Simulation summary

Compound & Symmetry & Case & Method & Remark & Highest zone-center phonon frequency [cm-1] & expt. \\
\hline
cubic InN & - & pressurized to 7.5 GPa & DFT-LDA & without LO-TO splitting & 505 & InN (F-43m): highest zone-centre phonon = 457 cm⁻¹ (film, Raman scattering) \\
ZnAgSr2 & Fm-3m, No. 225 & - & DFT (PBEsol) & without LO-TO splitting & 126 & - \\